First-principles data

Formula, Symmetry, System, Functional, Result, experiment
K3AsS4, I-43m, -, r²SCAN, calculated least direct gap 2.41 eV, -
LiMn3Fe2S6, C2, transition: Curie, PBE force theorem, Curie-Weiss temperature by the force theorem -1496 K, -
LiRuO3, R32, -, r²SCAN, energy of formation -1.45 eV/atom, -
Fe2VO4, Cmmm, -, r2SCAN+U, net moment 0.14 μB/atom, "Fe2VO4 (spinel, Fd-3m): saturation moment per atom 0.103 μB"
silicon(IV) oxide (SiO2), Ama2, -, r2SCAN0, calculated least direct gap 8.68 eV; density 2.20 g/cm³; energy above competing phases -392 meV/atom, "SiO2 (P42/mnm): optical gap 8.75 eV (single crystal, 290 K, optical absorption threshold); SiO2 (hexagonal quartz-like): density 2.65 g/cm³"
Ce2CdN2Te2, P42/nmc, -, r2SCAN+rVV10, density 6.91 g/cm³; energy above competing phases 39 meV/atom; cohesive energy 4.93 eV/atom, -
MgIrB, P6222, -, r²SCAN, density 9.97 g/cm³; cohesive energy 5.51 eV/atom; states at Fermi level 0.24 per eV per atom, -
Tl2MnCl6, Fm-3m, -, r²SCAN, energy of formation -1.25 eV/atom, -
ZrNiBe2, Cmcm, -, "the learned potential PET-OMATPES, at its own relaxed structure and not DFT's", "volume in a learned potential, at its own relaxed structure 12.38 Å³ per atom; formation energy in a learned potential, at its own relaxed structures -0.298 eV per atom; energy above rivals in a learned potential, at its own relaxed structures 88 meV per atom", -
K2LiAlH6, R-3m, -, PBE, density 1.57 g/cm³; energy above competing phases -30 meV/atom; cohesive energy 2.32 eV/atom, density 1.571 g/cm³
TlCu3O2, P-3m1, -, r²SCAN, density 7.31 g/cm³, -
Ti3SnH, Pm-3m, element: H, r²SCAN, calculated band gap with all the H removed 0.00 eV, -
Si2N2H3Cl13, P1, -, r2SCAN+D4, density 1.85 g/cm³, -
KBaNbS4, I-4, -, r2SCANh, energy of formation -1.59 eV/atom, -
Na2Ca3Sb4, P21/c, -, PBEsol, volume 28.5 Å³/atom, -
CrNb2O6, P42/mnm, -, r2SCAN+U, density 5.52 g/cm³, -
BaNiCoO4, R-3, -, r2SCAN+U, volume 14.9 Å³/atom, -
ThSnOSe2, P4/nmm, -, r2SCAN+rVV10, volume 22.3 Å³/atom, -
Re4B, P63/mmc, no spin, r²SCAN, density 19.12 g/cm³; cohesive energy 7.21 eV/atom; states at Fermi level 0.61 per eV per atom, -
Gd2Mg3Au5, I4/m, -, PBE, net moment 1.43 μB/atom, -
Y3InN4, Pm-3m, -, r²SCAN, volume 14.2 Å³/atom, -
Na2CdO2, Pbcn, "ion: Na, by: vacancy, directions: 1", "r2SCAN (on a learned potential's structures, which DFT didn't relax again where its forces were small, with any size correction from that potential's own relaxations)", migration barrier for Na by vacancies 0.21 eV, -
Mg(HF)2(BF4)2, P-1, -, r2SCAN+rVV10, energy of formation -2.87 eV/atom, -
copper monoiodide (CuI), Cm, -, vdW-DF-cx, net moment 0.00 μB/atom, -
KAlH3, R-3m, -, r²SCAN, net moment 0.00 μB/atom, -
K2MnCl5, Pnma, -, r2SCAN+U, calculated least direct gap 1.07 eV, -
CsK2Zn3As3, P-6m2, -, HSEsol, net moment 0.00 μB/atom, -
BiScS2I2, P21/m, -, HSE06, calculated least direct gap 2.87 eV, -
Th2TeBr2, R-3m, -, r2SCAN+rVV10, volume 30.2 Å³/atom, -
ScRh2In, Fm-3m, -, r²SCAN, net moment 0.00 μB/atom, -
Hf5Ir3B, P63/mcm, -, r²SCAN, density 15.82 g/cm³; energy above competing phases 138 meV/atom; cohesive energy 7.39 eV/atom; states at Fermi level 0.88 per eV per atom, -
Ca2NbWO6, P21/c, -, r²SCAN, calculated band gap 0.26 eV, -